Simulation summary

The (100) surface plane of ThCr2Si2-type ScCo2Si2 (3.7 Å thick layer) was studied in PBE (remark: doubtful: it includes the strain energy of another functional's geometry), where its surface energy γ equals 2.2 J/m2. Within PW91, the point defect Fe(Ni) in NiCu3 (space group Fm-3m) (1 in every 8 substituted) is found to have a D(E) averaged from about 0.4 eV below to about 0.4 eV above E_F of 0.563 states/eV per atom, a spin polarization near the Fermi level of -12.99 %, a total spin magnetic moment of the cell of 2.236 μ_B and a largest on-site spin moment of 2.655 μ_B. Within r2SCAN, the neutral point defect Se(i) in rock-salt PbSe (space group Fm-3m) (32-site supercell) is found to have a largest host-atom relaxation distance of 0.577 Å. Within MACE-MPA-0 (machine-learned potential), the (11-20) surface plane of InGaAsSb (space group R3m) (6.6 Å thick layer) is found to have a surface energy γ of 0.4 J/m2. Within HSE06, the (100) surface plane of Na3LiAgCl3Br2 (space group Imm2) (7.9 Å thick layer) is found to have an E_vac − E_CBM of 2.5 eV. HfTi3N4 (space group R-3m) was studied in PBE, where its D(E) averaged from about 0.4 eV below to about 0.4 eV above E_F equals 0.411 states/eV per atom. Within PBE, marcasite-type RuTe2 (space group Pnnm) (remark: doubtful: it includes the strain energy of another functional's geometry) is found to have a formation energy from the elements of -0.2 eV per atom. As measured, RuTe2 (Pa-3) has a formation enthalpy of -121.1 kJ/mol, or -0.4184 eV/atom (powder, 298.15 K, Knudsen effusion mass spectrometry at 860-1030 K). The (100) surface plane of BiCuSeO (space group P4/nmm) (7.9 Å thick layer) was studied in r2SCAN, where its E_vac − E_CBM equals 3.7 eV. Within PBEsol, the (11-20) surface plane of ordered Sn0.25Si0.75C (space group P3m1) (4.8 Å thick layer) is found to have a mean nearest-neighbour distance of 1.858 Å, a vertical distance between the film's topmost and bottommost nuclei of 3.593 Å and a closest atom–atom distance of 1.771 Å. Within rev-vdW-DF2, an ultrathin sheet of HfTiN2Cl2 (space group P21/m) (2L) is found to have an ionization energy of 6.6 eV. The (0001) surface plane of hexagonal NbSi2 (6.6 Å thick layer) was studied in PBE, where its surface energy γ equals 2.3 J/m2. Within PBEsol, ScZnGaO4 (space group R3m) is found to have a length of lattice vector a of 3.285 Å, a c of 26.12 Å, a volumetric mass density of 4.980 g/cm^3, a mean nearest-neighbour distance of 1.991 Å and an avg. distance from Ga to its 6 NNs of 2.109 Å. The (001) surface plane of lautite (CuAsS) (5.4 Å thick layer) was studied in PET-OMat-S (machine-learned potential), where its surface energy γ equals 0.9 J/m2. ordered Sn0.5Ge0.25Si0.25 (space group P3m1) was studied in r2SCAN, where its length of lattice vector a equals 4.262 Å and its c equals 14.21 Å. Within r2SCAN, the (110) surface plane of TiTaAl2 (space group Pmmm) (9.3 Å thick layer) (remark: doubtful: it includes the strain energy of another functional's geometry) is found to have a surface energy γ of 2.0 J/m2. Within PBE, the (001) surface of InAs (space group Pa-3) (7.4 Å film) (remark: doubtful: the cells may differ in a second way, such as a distortion that only some of them made, so their differences needn't come from the stated change) is found to have a computed band gap of 1.1 eV. Measurements on bulk InAs (sphalerite, F-43m) find a band gap of 0.36 eV (at Γ).